Simulation summary

According to HSE06@PBE, rhombohedral CdCl2 in R-3m has a calculated VBM–CBM gap of 4.7 eV. Experiment gives CdCl2 (R-3m) a band gap of 6.4 eV (single crystal, near-normal-incidence reflectance). According to HSE06@PBE, the (110) surface of orthorhombic Ta2O5 in Cmmm (film thickness 7.3 Å) has a calculated VBM–CBM gap of 4.7 eV. Experimentally, bulk Ta2O5 (phase not stated) has a band gap of 4.0 eV. According to HSE06 hybrid DFT, the (001) surface of α-SrSi2 (film thickness 9.7 Å) has a calculated VBM–CBM gap of 0.0 eV. Measurements on bulk SrSi2 (SrSi2 type, P4332) find a band gap of 0.04 eV (thermal gap from carrier density at 180-300 K, Hall carrier density). At the r2SCAN meta-GGA level, the (110) surface of Heusler NbNi2Al (film thickness 8.4 Å) shows a calculated VBM–CBM gap of 0.0 eV. As measured, bulk NbNi2Al (Heusler, Fm-3m) has a band gap of 0 eV (a metal, no gap). At the HSE03 level, orthorhombic Na2Se2S in Cmc2_1 shows a calculated VBM–CBM gap of 1.4 eV. According to PBEsol+D3, a nanosheet of monoclinic AlB3N2P2 in Cm (2-layer stack) has a calculated VBM–CBM gap of 1.5 eV. According to DFT-LDA, the (110) surface of AlTaO4 in C2/m (10.9 Å film) has a calculated VBM–CBM gap of 3.6 eV. According to r2SCAN+rVV10, monoclinic VHfS4 in P2/m has a calculated VBM–CBM gap of 0.0 eV. According to HSE06 hybrid DFT, a nanosheet of Si3H (H → Cl in the outermost H layer) has a calculated VBM–CBM gap of 1.6 eV. At the DFT (PBEsol) level, the (0001) surface of trigonal Cu2HfP2 in P-3m1 (film thickness 6.1 Å) shows a calculated VBM–CBM gap of 0.0 eV. According to DFT (PBE), the (11-20) surface of rhombohedral ZnSiN2 in R-3m (film thickness 7.1 Å) has a calculated VBM–CBM gap of 0.2 eV. According to HSE06@PBE, a sheet of GaSe in P-6m2 (2 layers) has a calculated VBM–CBM gap of 2.2 eV. Experiment gives GaSe (trilayer, P-6m2) a band gap of 2.3 eV (few layers, film, 3 layers, scanning tunnelling spectroscopy). According to DFT (PBE), V2WC3 in P-62c has a calculated VBM–CBM gap of 0.0 eV. According to DFT (PBE), the (010) surface of C54 TiSi2 in Fddd (8.2 Å film) has a calculated VBM–CBM gap of 0.0 eV. Experimentally, bulk TiSi2 (face-centred orthorhombic, Fddd) has a band gap of 0 eV (a metal, no gap). According to HSE06@PBE, the (110) surface of orthorhombic Ge2N2O in Cmc2_1 (film thickness 14.8 Å) has a calculated VBM–CBM gap of 3.4 eV. According to HSE06@PBE, a (11-20) surface slab of AlBN2 (approximately 9 Å thick, {110} in cubic notation) has a calculated VBM–CBM gap of 3.8 eV. According to r2SCAN meta-GGA, cubic CsI in Fm-3m has a calculated VBM–CBM gap of 4.5 eV. As measured, CsI (Pm-3m) has a band gap of 6.1 eV (300 K, Tl-activated scintillator). At the HSE06 hybrid DFT level, the (100) surface of Pb5S4Se in I4/mmm (4.2 Å film) shows a calculated VBM–CBM gap of 2.3 eV. At the HSE06@PBE level, CaSrF4 in R-3m shows a calculated VBM–CBM gap of 9.1 eV. According to DFT (PBEsol), the (110) surface of LaTh3Zn2 in Fmm2 (7.3 Å film) has a calculated VBM–CBM gap of 0.0 eV. At the PBE0@PBE level, orthorhombic Hf2ZrSnO8 in Immm shows a calculated VBM–CBM gap of 5.3 eV. At the DFT-LDA level, Al2PSb in Cm shows a calculated VBM–CBM gap of 0.8 eV. According to HSE06@PBE, K3NaTe2O6 in P-3 has a calculated VBM–CBM gap of 4.8 eV. According to DFT (PBE), the (0001) surface of hexagonal GeO2 (film thickness 19.0 Å) has a calculated VBM–CBM gap of 3.4 eV. Experimentally, bulk GeO2 (hexagonal, quartz type, P3121) has a band gap of 6.6 eV. At the HSE03 level, a nanosheet of tetradymite-type Sb2SeTe2 (layer count 1) shows a calculated VBM–CBM gap of 0.9 eV. Measurements on bulk Sb2SeTe2 (R-3m) find a band gap of 0.34 eV (296 K, optical transmission). According to DFT-LDA, the (110) surface of YAlSi in Cmcm (14.9 Å film) has a calculated VBM–CBM gap of 0.0 eV. According to PBE+D3(BJ), the (11-20) surface of InGaNAs in P3m1 (3.7 Å film) has a calculated VBM–CBM gap of 2.0 eV. According to DFT (PBE), the (11-20) surface of WN2 in P63/mmc (8.8 Å film) has a calculated VBM–CBM gap of 0.0 eV. According to DFT (PBEsol), the (11-20) surface of anti-CdI2-type Ti2O (film thickness 4.4 Å) has a calculated VBM–CBM gap of 0.0 eV. According to revPBE, the (001) surface of alpha-Sr2VO4 in I4/mmm (6.4 Å film) has a calculated VBM–CBM gap of 0.0 eV. Experimentally, Sr2VO4 (I4/mmm) has a band gap of 0.2 eV (film, optical conductivity). At the HSE06@PBE level, ferroelectric LiNbO3 shows a calculated VBM–CBM gap of 5.5 eV. In the lab, LiNbO3 (R3c) shows a band gap of 4.19 eV (ultraviolet reflectivity). According to HSE06@PBE, BaSrZr2O6 in Fm-3m has a calculated VBM–CBM gap of 5.1 eV.